HfTi3Si4 (Pm), Al substituting for Si (site 1 of 4), 12.5% Al / PBEsol / density of states within about 0.4 eV of the Fermi level: 0.440 states/eV per atom
Na2Li2TeSe (11-20) surface (R3m), d_slab = 9.4 Å / PBE / electron affinity: 1.8 eV
Pb3Se2Te (010) surface (C2/m), d_slab = 20.2 Å / PBE / computed band gap: 0.4 eV
RbZnBr3 (P63/mmc) / PBE / hole mass (harmonic mean over directions): 1.164 m_e
GaAlAsSb (P3m1), (11-20) surface, 6.3 Å film / HSE06@PBE / electron affinity: 4.4 eV
PtNiTe2 (R3m), (11-20) surface, 5.8 Å film / PBE / work function: 4.7 eV
Ga2CO (11-20) surface (P3m1), d_slab = 10.0 Å / PBE / surface energy: 1.0 J/m²
Fe2Pt3PdNi2 (Cmmm) / SevenNet-0 (machine-learned potential) / shear modulus (Hill average): 63.18 GPa / Young's modulus (Hill average): 167.5 GPa
ZrGa2-type TiAl2 / WC (remark: doubtful: it includes the strain energy of another functional's geometry) / energy of formation: -0.4 eV per atom
stannite-type Cu2CoSiS4, neutral Si on the Cu site, 32-atom supercell, elemental reference states / PET-OMat-S (machine-learned potential) (remark: not the ground state) / defect formation energy: 1.4 eV
Ta2PdS6 (C2/m), sheet, 1 layer / PBE+D3(BJ) / mean distance to the nearest neighbour: 2.405 Å / height between the outermost atoms: 3.678 Å / lattice constant a: 3.249 Å / lattice constant b: 18.11 Å
Co2P (dicobalt phosphide) (Pnma), (001) facet, d_slab = 9.8 Å / PBEsol / density of states within about 0.2 eV of the Fermi level: 1.242 states/eV per atom
Na5CuSb2 (R-3m) / SevenNet-0 (machine-learned potential) / shear modulus (Hill average): 3.24 GPa / Young's modulus (Hill average): 9.22 GPa / elastic constant C11: 32.53 GPa / elastic constant C12: 22.09 GPa / elastic constant C13: 8.21 GPa / elastic constant C33: 40.94 GPa
Hf2ZrTiO8 (Pm), neutral Hf vacancy (site 1 of 2), 24-atom cell / PBE / computed widest gap near the Fermi level: 2.714 eV / computed gap between filled and empty levels: 2.714 eV
In2GaSe2S (Cm) / PET-OMat-S+D3(BJ) (machine-learned potential) / volume: 27 Å³ per atom
AgCdVO4 (Pnma), Cu dopant on an Ag site, 1 out of 4 / r2SCAN (remark: doubtful: it includes the strain energy of another functional's geometry) / substitution energy: 0.1 eV
rock-salt aluminum nitride (001) surface, d_slab = 6.1 Å / PBE / electron affinity: 1.8 eV [expt.: AlN (phase not stated): electron affinity = 1.9 eV (clean surface, approximate)]
Pt2GeSi, (100) film, about 10 Å thick ({110} on the underlying tetragonal axes), with Pb for the outermost Ge / PBEsol / work function: 3.9 eV
WMoSSe3 (Pmn21), free-standing 2D crystal, number of layers: 1 / PBE+D3(BJ) / hole mass (harmonic mean over directions): 0.548 m_e
InS (indium monosulfide), free-standing 2D crystal / PBEsol / ionization potential: 5.8 eV
NiAl (nickel monoaluminide) (P6/mmm) / LDA / volume: 13 Å³ per atom [expt.: NiAl (Pm-3m): volume = 11.96 Å³/atom (diffraction)]
ZrSiC2 (10-10) surface (P63mc), d_slab = 8.5 Å / PBEsol / surface energy: 1.3 J/m²
orthorhombic tridymite (silica) (C2221) / PBEsol / computed band gap: 5.6 eV [expt.: SiO2 (amorphous, fused silica): band gap = 9.0 eV (298 K)]
W3S5Se (Cm) / HSE06 / computed band gap: 1.5 eV